Simulation summary

| crystal | symmetry | measured | theory | result |
|---|---|---|---|---|
| KOH·2H2O | Amm2 | KOH(H2O)2 (phase not stated): formation enthalpy = -251.2 kcal/mol (298.15 K) | r2SCAN+rVV10 | enthalpy of formation -1.22 eV atom⁻¹ |
| defect chalcopyrite HgIn2Te4 | - | HgIn2Te4 (defect stannite, I-42m): electronic permittivity = 8.57 (single crystal, in the basal plane, 300 K, infrared reflectivity) | r2SCAN | r2SCAN electronic dielectric constant 9.56 |
| Y2Cu9Al8 | R-3m | - | r2SCAN | enthalpy of formation -0.38 eV atom⁻¹ |
| Ba3Zr2O7 | I4/mmm | - | r2SCAN+rVV10 | mass density 6.14 g/cm³; formation energy with respect to competing phases -1 meV/atom; cohesive energy 6.76 eV atom⁻¹ |
| stishovite (silicon(IV) oxide) | P42/mnm | density = 4.28 g/cm³ (stishovite, ambient conditions), cohesive energy = 1809.7 kJ/mol (stishovite, 298 K, enthalpy of atomisation from thermochemical data) | r2SCAN | mass density 4.27 g/cm³; formation energy with respect to competing phases 143 meV/atom; cohesive energy 6.33 eV atom⁻¹ |
| LaPt2Si2 | P4/nmm | - | r2SCAN | incompressibility 147 GPa |
| LiGdTe2 | R-3m | - | r2SCAN | modulus of rigidity (G) 19.3 GPa; Young's modulus of elasticity 49 GPa |
| NiMnTiO4 | Imma | - | PBEsol | mass density 5.09 g/cm³ |
| GdIr3 | R-3m | - | r2SCAN | atomic volume 17.7 A^3/atom |
| caesium hexafluorosilicate | P-3m1 | Cs2SiF6 (Fm-3m): volume = 19.52 Å³/atom (diffraction) | r2SCAN | atomic volume 17.4 A^3/atom |
| Na3Fe2O5 | P21 | - | r2SCAN+U | net spin moment 0.00 μB/atom |
| NaCuV2O6 | I222 | - | PBEsol | enthalpy of formation -2.00 eV atom⁻¹ |
| MgMn4O8 | Imm2 | - | r2SCAN+U | enthalpy of formation -2.06 eV atom⁻¹ |
| Ni4O5 | Cmcm | - | r2SCAN | net spin moment 0.01 μB/atom |
| Bi2O3 | Cmc21 | Bi2O3 (P-421c): volume = 16.88 Å³/atom (diffraction) | r2SCAN+rVV10 | atomic volume 17.9 A^3/atom |
| RaPtI6 | C2/c | - | r2SCAN+rVV10 | mass density 6.61 g/cm³; formation energy with respect to competing phases 2 meV/atom; cohesive energy 2.94 eV atom⁻¹ |